First-principles data

Crystal; Symmetry; Case; Functional; Volume [Å³ per atom]; expt.
hexagonal Ni2Cu3Al3; No. 187; -; PET-OMat-S (machine-learned potential); 13.2; -
zinc-blende indium bismuthide; -; biaxially strained by -1.6% in the (110) plane; optB88-vdW; 40.1; unstrained InBi (P4/nmm): volume 29.88 Å³/atom (diffraction)
monoclinic LiCo2S2O2; No. 8; biaxially strained by +1.6% in the (001) plane; PET-OMat-S (machine-learned potential); 12.6; -
TaMoC2; P-3m1; -; DFT-LDA; 10.7; -